ordered Mg0.4Zn0.6Te (space group I4/mmm); HSE06 hybrid DFT; DOS within ~0.2 eV of EF 0.253 states/eV per atom
Cs2GeF2Cl4 (space group I4/mmm), under 3 GPa; optB88-vdW; calculated smallest direct gap 1.847 eV
Y3NiAl3Ge2 (space group P-62m); AM05; heat of formation -0.78 eV atom⁻¹
AuCd-type MoPt; vdW-DF3-opt1; DOS within ~0.2 eV of EF 0.730 states/eV per atom; mean magnitude of the group velocity on the Fermi surface 3.741 10⁵ m/s
indium tantalate (InTaO4) (space group Pnc2); HSE06 hybrid DFT; calculated smallest direct gap 5.180 eV
NiSnSb (space group F-43m); DFT (PBEsol); atomic volume 20.5 Å³ per atom
AgCuCdSiS4 (space group I-4); HSE06 hybrid DFT; C13 54.97 GPa; C33 80.44 GPa; C44 31.54 GPa; Poisson's ratio from the Hill-averaged bulk and shear moduli 0.338; longitudinal sound velocity vl (polycrystalline) 4.770 km s⁻¹; speed of sound (shear waves, polycrystal) 2.358 km s⁻¹
γ′-trinickel aluminide, ε_biax = +1.6% in the (001) plane, all other strains zero; r2SCAN meta-GGA; DOS within ~0.2 eV of EF 0.571 states/eV per atom; mean magnitude of the group velocity on the Fermi surface 3.076 10⁵ m/s; DOS spin polarization near EF -62.58 %; largest atomic spin magnetic moment 0.359 μ_B; strain energy Es 7.413 meV atom⁻¹; average of the two in-plane principal stresses (tension taken as positive) 6.471 GPa; vs lab value: unstrained Ni3Al (cubic Cu3Au type (L1_2), Pm-3m): ordered moment = 0.075 μB (for Ni, magnetisation)
Li2InCl3 (space group Immm); r2SCAN meta-GGA; lowest zone-center optical phonon frequency (negative if imaginary) -31.46 cm-1
ordered Zn0.5Mg0.5Se0.25Te0.75 (space group R3m), -1% strain applied along the [11-20] axis; DFT (PBEsol); lowest zone-center optical phonon frequency (negative if imaginary) 27.76 cm-1
Y2In2AlN5 (space group R-3m); HSE06 hybrid DFT; calculated smallest direct gap 2.688 eV
Na2AuCoO4 (space group Cm), (100) biaxial strain, ε = +0.75%; r²SCAN+rVV10; atomic volume 13.6 Å³ per atom
ordered Ba0.5Sr0.5SO4 (space group R-3); r2SCAN meta-GGA (remark: without LO-TO splitting); ω_max(Γ) 1168 cm-1
wurtzite gallium nitride, (10-10) biaxial strain, ε = +3%; WC; atomic volume 12.0 Å³ per atom; vs lab value: unstrained GaN (P63mc): volume = 11.52 Å³/atom (diffraction)
Cs4Li4PoTe3 (space group I4mm); PET-MAD-S 1.6 (machine-learned potential); atomic volume 35.7 Å³ per atom
TlHIBr (space group Ima2); MACE-MPA-0 (machine-learned potential); speed of sound (shear waves, polycrystal) 0.955 km s⁻¹; θD from elastic constants 98.25 K
2H-vanadium ditelluride, cell parameters taken from MoTe2; HSE06 hybrid DFT; largest atomic spin magnetic moment 1.413 μ_B
LaAg3Au (space group Imm2); DFT (PBEsol); DOS within ~0.4 eV of EF 0.423 states/eV per atom; highest Γ-point phonon frequency of the simulation cell 201.6 cm-1
Ba2HfPdO6 (space group Fm-3m); TPSSh; calculated smallest direct gap 2.252 eV
ordered Mg0.25Zn0.75O (space group P-43m); HSE06+BSE; index of refraction n at a wavelength of 589 nm accounting for electron-hole attraction 2.128
platinum monoboride (PtB) (space group Cmcm); HISS; DOS within ~0.2 eV of EF 0.220 states/eV per atom; mean magnitude of the group velocity on the Fermi surface 8.456 10⁵ m/s
K2Ti2F4BrCl3 (space group I4mm); DFT (PBEsol); net spin moment 0.17 μ_B/atom
TaAg2In (space group P4mm); DFT (PBEsol); DOS within ~0.2 eV of EF 0.384 states/eV per atom; mean magnitude of the group velocity on the Fermi surface 5.575 10⁵ m/s; G_Hill 47.19 GPa; Hill-averaged Young's modulus 126.6 GPa; C11 219.2 GPa; C12 81.45 GPa
Sc2ZrIn (space group P4/mmm); AM05; DOS within ~0.2 eV of EF 0.964 states/eV per atom; mean magnitude of the group velocity on the Fermi surface 2.801 10⁵ m/s